| Formula | Space group | Case | Method | Theoretical band gap [eV] | measured |
|---|---|---|---|---|---|
| indium gallium selenide (In5GaSe6) | - | two-dimensional (2D) nanosheet, +1.5% in-plane biaxial strain | PBE0@PBE | 2.55 | - |
| β-Sn3N4 | - | +2% (11-20) biaxial strain | LDA | 0.49 | unstrained Sn3N4 (γ, spinel, Fd-3m): band gap 1.6 eV (direct, approximate) |
| ordered In0.5Al0.5P | P-4m2 | ε = +1% along [110], all other strain components zero | HSE | 2.26 | In0.5Al0.5P (alloy, F-43m): smallest direct gap 2.69 eV (film, 5 K) |
| barium hafnium tin oxide (Ba3HfSn2O9) | P4/mmm | -2% (001) biaxial strain | HSE06@PBE | 3.39 | - |